Y2Sc2AlN5 (Cm), -3.6% uniaxial strain along [100], other dimensions held | PBEsol | mean distance to the nearest neighbour: 2.109 Å | shortest distance from Al to its first shell of neighbours: 1.998 Å | longest distance from Al to its first shell of neighbours: 2.312 Å
WSSe (P-6m2), P-6m2 order with 5% unlike pairs | PBEsol (remark: doubtful: it includes the strain energy of another functional's geometry) | formation energy: -0.75 eV per atom
NiTiF$_{6}$ (Fm$\bar{3}$m), on the lattice of NiZrF6 | PBE | net magnetic moment: 0.25 μB per atom
HfSnSe$_{4}$ (I4$_{1}$/a) | PBEsol | energy relative to the R-3m structure: -74.38 meV/atom
Mn$_{6}$SiSnC$_{2}$ (P4/mmm), +2.4% biaxial strain in the (001) plane | PBEsol (remark: doubtful) | energy relative to the unstrained cell: 20.49 meV/atom
K2AgF4 (I4/mmm), +1.5% biaxial strain in the (110) plane | r²SCAN | volume: 17.6 Å³ per atom [experiment: unstrained K2AgF4 (Cmce): volume 17.95 Å³/atom (200 K, diffraction)]
InGaScAlO$_{6}$ (Cm), -0.75% biaxial strain in the (001) plane | PBE | energy relative to the unstrained cell: 1.406 meV/atom | mean in-plane stress, positive in tension: -2.198 GPa
PbZrO3 (Amm2), -2% biaxial strain in the (001) plane | HSE06@PBE | calculated band gap: 3.73 eV
Li$_{2}$Pt (P6/mmm) | PET-OMat-S (machine-learned potential) | elastic constant C44: 18.21 GPa | Poisson's ratio (Hill average): 0.303 | longitudinal speed of sound in a polycrystal: 3.565 km/s | transverse speed of sound in a polycrystal: 1.895 km/s | elastic Debye temperature: 264.6 K
Ga$_{4}$N$_{2}$PAs (P3m1), +2.25% uniaxial strain along [0001] | LDA | volume: 16.0 Å³ per atom
CSi$_{9}$ (Imm2) | PET-OMat-S (machine-learned potential) | shear modulus (Hill average): 66.46 GPa | Young's modulus (Hill average): 162.3 GPa | Poisson's ratio (Hill average): 0.221 | Vickers hardness (empirical estimate): 10.04 GPa | longitudinal speed of sound in a polycrystal: 8.720 km/s | transverse speed of sound in a polycrystal: 5.217 km/s
monoclinic BaBiO$_{3}$ (C2/m), +3% biaxial strain in the (100) plane, other dimensions held | PBE (remark: doubtful: the gap is so narrow that the bands may be crossed or inverted) | calculated smallest direct gap: 0.766 eV
rock-salt LuTe (Fm$\bar{3}$m) | PBE+D3 | formation energy: -1.14 eV per atom
L12 Pt$_{3}$Ga, +1.5% uniaxial strain along [001] | PBE | density of states within about 0.2 eV of the Fermi level: 0.691 states/eV per atom | mean Fermi velocity: 3.387 10⁵ m/s | uniaxial stress, positive in tension: 2.766 GPa
CoAgCu$_{2}$ (Pmm2), +1.6% uniaxial strain along [001] | AM05 | net magnetic moment: 0.38 μB per atom
Y$_{2}$TaNbO$_{8}$ (C2), -1.5% uniaxial strain along [010] | PW91 | volume: 12.4 Å³ per atom
AgNiAl$_{3}$ (R3m) | EAM (force field) | shear modulus (Hill average): 33.79 GPa | Young's modulus (Hill average): 90.86 GPa | elastic constant C11: 158.8 GPa | elastic constant C12: 81.38 GPa | elastic constant C13: 68.85 GPa | elastic constant C33: 128.8 GPa
HfTiMo2 (P2/m), at 4.5 GPa | PBE | volume: 16.8 Å³ per atom
h-BN (P63/mmc), -2.4% uniaxial strain along [0001] | LDA | volume: 8.5 Å³ per atom [experiment: unstrained BN (P63/mmc): volume 9.04 Å³/atom (diffraction)]
NaCl-type LaP | PBE | volume: 27.7 Å³ per atom [experiment: volume 27.34 Å³/atom (diffraction)]
InGaP2 (P3m1), -1.6% biaxial strain in the (0001) plane | PBEsol | strain normal to the (0001) plane: 0.762 %
Fe$_{3}$Co$_{3}$Pb$_{2}$C$_{2}$ (Pmmm), +1.5% biaxial strain in the (100) plane | PBEsol | volume: 11.7 Å³ per atom
In$_{2}$Ge$_{2}$O$_{7}$ (Fd$\bar{3}$m) | CHGNet 0.3.0 (machine-learned potential) | volume: 11.0 Å³ per atom [experiment: In2Ge2O7 (C2/m): volume 12.54 Å³/atom (diffraction)]
Ga$_{2}$AlB$_{3}$N$_{6}$ (Amm2), at 3 GPa | PBE+D3(BJ) | longest distance from Al to its first shell of neighbours: 1.715 Å | change in volume: -7.419 %
NbMoS$_{4}$ (Pmma), at 2 GPa | HSE06 | calculated band gap: 0.00 eV
Ge$_{2}$ZrHfO$_{6}$ (Pmm2) | r²SCAN | calculated smallest direct gap: 2.174 eV
ordered Sn$_{0.25}$Ge$_{0.75}$ (P$\bar{4}$m2), -1% biaxial strain in the (100) plane | PBE (remark: without LO-TO splitting) | highest zone-center phonon frequency: 247 cm⁻¹
YAlN2 (R-3m), at 12 GPa | PBEsol | lattice constant a: 3.136 Å | lattice constant c: 15.07 Å | density: 5.588 g/cm³ | mean distance to the nearest neighbour: 2.159 Å
InGa$_{7}$P$_{5}$As$_{3}$ (Cm) | HSE06@PBE (remark: doubtful: the k-mesh, or the interpolation on it, may be too coarse) | calculated smallest direct gap: 1.570 eV
Cd3BeSe3Te (P3m1) | PBE | hole mass (harmonic mean over directions): 0.253 m_e
Ni4Cu3In7 (P3m1), at 5 GPa | PBEsol (remark: doubtful) | calculated band gap: 0.00 eV
ScAlBN3 (P3m1), on the lattice of GaAlBN3 | r²SCAN | calculated band gap: 3.22 eV